DFT results

crystal & space group & system & theory & volume [Å^3/atom] & expt. \\
\hline
InAlP$_{2}$ & P-4m2, no. 115 & -2.4% uniaxial strain along [100] & PET-OMat-S (machine-learned potential) & 23.2 & - \\
layered α-LiAlO$_{2}$ & - & - & rigid-ion Morse (force field) & 7.9 & LiAlO2 (P41212): volume 10.43 Å³/atom (345 K, diffraction) \\